Crystal, Space group, Case, Functional, Remark, Result, expt.
rhombohedral ordered PbTe0.5S0.5, R-3m, -, DFT-PBEsol, -, cell volume per atom 29.2 Å^3/atom, -
cubic calcium titanium oxide, Pm-3m, -, DFT-PBE, -, "relative permittivity ε_r (electronic contribution, averaged over directions) 6.144; polarization-averaged long-wavelength refractive index 2.479; Δn (n_e − n_o) 0.000", "CaTiO3 (Pnma): electronic permittivity = 6 (square of refractive index); CaTiO3 (perovskite, Pnma): refractive index = 2.3, size of the birefringence = 0.017 (at 589 nm)"
orthorhombic PHF2, P212121, -0.75% biaxial strain parallel to (001), HSE06@PBE, -, computed band gap 4.16 eV, -
hexagonal Eu3GaAl2Si3, P63/mmc, -, PBE+U, -, E_form -0.46 eV/atom, -
trigonal MoRu3, P3m1, +3% axial strain in the [0001] direction, DFT-PBE, -, computed band gap 0.00 eV, -
rock-salt HfN, Fm-3m, -, DFT-PBE, -, electronic DOS in a window of about ±0.2 eV centered on the Fermi energy 0.301 states/eV per atom; mean Fermi speed 11.00 10⁵ m/s, -
rhombohedral ordered Ge0.2Si0.8, R3m, "(0001) in-plane biaxial strain of +1.5%, no out-of-plane cell relaxation", DFT-PBEsol, -, average distance from each atom to its closest neighbor 2.377 angstrom; minimum first-shell distance around Si 2.359 angstrom; maximum first-shell Si–neighbour separation r_max 2.414 angstrom, -
orthorhombic Zr3GeO8, Cmmm, -, DFT-PBEsol, -, computed minimum direct band gap 2.312 eV, -
rhombohedral CaRu2ZrO6, R32, -, DFT-PBEsol, -, electronic DOS in a window of about ±0.2 eV centered on the Fermi energy 0.552 states/eV per atom; spin polarization near the Fermi level -43.41 %; largest atomic spin magnetic moment 0.528 μB, -
t-zirconium oxide, -, -, PET-OMat-S+D3(BJ) (machine-learned potential), -, cell volume per atom 11.3 Å^3/atom, volume = 11.13 Å³/atom (diffraction)
tetragonal LiIn2Ge2, I41/amd, -, rSCAN, doubtful, electronic DOS in a window of about ±0.2 eV centered on the Fermi energy 0.289 states/eV per atom, -
monoclinic ordered Ge0.5Sn2.5N4, Pm, -, DFT-PBEsol, doubtful: the gap is so narrow that the bands may be inverted, CBM effective mass 0.11 m0, -